First-principles data

r²SCAN predicts that CuNbO3 (C2/m, No. 12) has a mean atomic volume of 14 Å³ per atom. In the lab, it shows a volume of 13.54 Å³/atom (diffraction).
r2SCAN+rVV10 predicts that CsHf8N10 (P2_1/m, No. 11) has an elongation of the equilibrium crystal shape of 1.07, a flatness of the Wulff polyhedron of 4.16, a percentage area of the main crystallographic form in the equilibrium habit of 67 %, a surface energy weighted by Wulff facet area fractions of 0.91 J m-2, a formation energy of a 5-nanometer particle of -1.685 eV per atom and a sphericity Ψ of the equilibrium particle shape of 0.64.
PBEsol gives Zr2ON2 (C2/c, No. 15) a mean atomic volume of 13 Å³ per atom.
r²SCAN predicts that ZrTi7O16 (C2/m) has a formation energy from the elements of -3.4 eV per atom.
r²SCAN gives a GdGa18B5N24(101) slab (P1, No. 1) a surface formation energy of 1.4 J m-2.
r²SCAN gives BaUP2 (R-3m, No. 166) a mean atomic volume of 28 Å³ per atom.
r²SCAN gives the (110) surface of YRhTe (F-43m) a r²SCAN adsorption energy E_ads of molecularly adsorbed H2 of -0.16 eV.
r²SCAN predicts that Ba2B2O5 (P-1, No. 2) has a mean atomic volume of 16 Å³ per atom.